Compound & Symmetry & Case & Theory & Calculated band gap [eV] & experimental value \\
\hline
wurtzite SiGe & P6_3mc & - & GLLB-SC & 0.8 & Si0.5Ge0.5 (alloy, amorphous): optical gap = 1.45 eV (film, hydrogenated a-Si,Ge:H, about 50 at.% Ge, glow discharge, Tauc plot) \\
B2AsSb & P-4m2 & +3.6% biaxial strain in the (001) plane & PBE+D4 & 0.3 & - \\
PbBr2 & Fm-3m & - & HSE06@PBE & 3.5 & PbBr2 (Pnma): optical gap = 3.93 eV (8 K, two-photon excitation spectroscopy) \\
CaCu2Si2 & I4/mmm & - & rev-vdW-DF2 & 0.0 & - \\
hexagonal diamond Si & P6_3/mmc & - & GW (G₀W₀@PBE) & 0.9 & optical gap = 1.2 eV (4H, single crystal) \\
purple plague (AuAl2) & Fm-3m & at 10 GPa & LDA (VWN) & 0.0 & AuAl2 (Fm-3m) at ambient pressure: band gap = 0 eV (a metal, no gap) \\
ZnAl2O4 spinel & Fd-3m & at 3 GPa & HSE06@PBE & 6.1 & - \\
In2ScN3 & P-3m1 & on the lattice of In2AlN3 & HSE06 & 2.8 & - \\
LiInSi & F-43m & - & HSE06 & 0.5 & - \\
LaYO3 & R-3c & - & PBE & 4.3 & - \\
c-BP & - & -3% biaxial strain in the (001) plane & r2SCAN & 1.0 & unstrained BP (F-43m): band gap = 2.0 eV (300 K) \\
B2NP & P3m1 & at 1.5 GPa & GFN1-xTB (tight binding) & 1.2 & - \\
zinc-blende GaAs & F-43m & +1.2% uniaxial strain along [110] & LDA & 0.3 & unstrained GaAs (zincblende, F-43m): band gap = 1.42 eV (300 K, spectroscopic ellipsometry) \\
Nb3W3Al2 & R32 & - & WC & 0.0 & - \\
VFeSb & F-43m & at 2 GPa & HSE06 & 1.4 & - \\
α-AlF3 & - & -1.5% biaxial strain in the (0001) plane & PBE0@PBE & 11.2 & unstrained AlF3 (R-3c): band gap = 11.0 eV (approximate value) \\